First-principles data

compound & symmetry & case & functional & mean atomic volume [A^3/atom] & measured \\
\hline
NiAs-type TiSe & P63/mmc & -1% biaxial strain in the (11-20) plane & PET-MAD-S 1.6 (machine-learned potential) & 17.1 & unstrained TiSe (P63/mmc): volume = 17.06 Å³/atom (diffraction) \\
orthorhombic InVTa & Imma & - & hybrid DFT (HSE06) & 17.2 & - \\
orthorhombic W2Ti & Cmme & - & DFT (r2SCAN) & 16.2 & - \\
RhHf & Pm-3m & - & SOGGA11 & 17.7 & volume = 16.80 Å³/atom (diffraction) \\
cubic ZrSr6O8 & Fm-3m & 4 GPa & DFT-PBEsol & 16.5 & - \\
FrBrCl & C2/m & at 4 GPa & PET-MAD-S 1.6+D3(BJ) (machine-learned potential) & 34.0 & - \\
BaSi2 & P6/mmm & -3% biaxial strain in the (11-20) plane & M06-SX & 23.9 & unstrained BaSi2 (P6/mmm): volume = 26.87 Å³/atom (diffraction) \\
Sb3AsO4F4 & P1 & - & SevenNet-0+D3(BJ) (machine-learned potential) & 16.2 & - \\
monoclinic In5N2PAs2 & Cm & - & rev-vdW-DF2 & 22.7 & - \\
cubic Cd3MgTe4 & P-43m & - & LAK & 36.8 & - \\
rhombohedral Sn3NiHf2 & R-3m & - & hybrid DFT (HSE06) & 19.8 & - \\
tetragonal Pb4ZnSe2Te3 & I-4m2 & - & DFT (r2SCAN) & 40.1 & - \\
rhombohedral SnPbY2O6 & R-3 & - & BLYP & 16.7 & - \\
orthorhombic Hg2Cd2SSeTe2 & Cmm2 & - & PET-OMAD-S (machine-learned potential) & 30.4 & - \\
tetragonal SnGeTe4 & P-42c & - & PET-MAD-S 1.6 (machine-learned potential) & 36.6 & - \\
Li2ScGaS4 & I-4 & - & DFT (r2SCAN) & 21.5 & - \\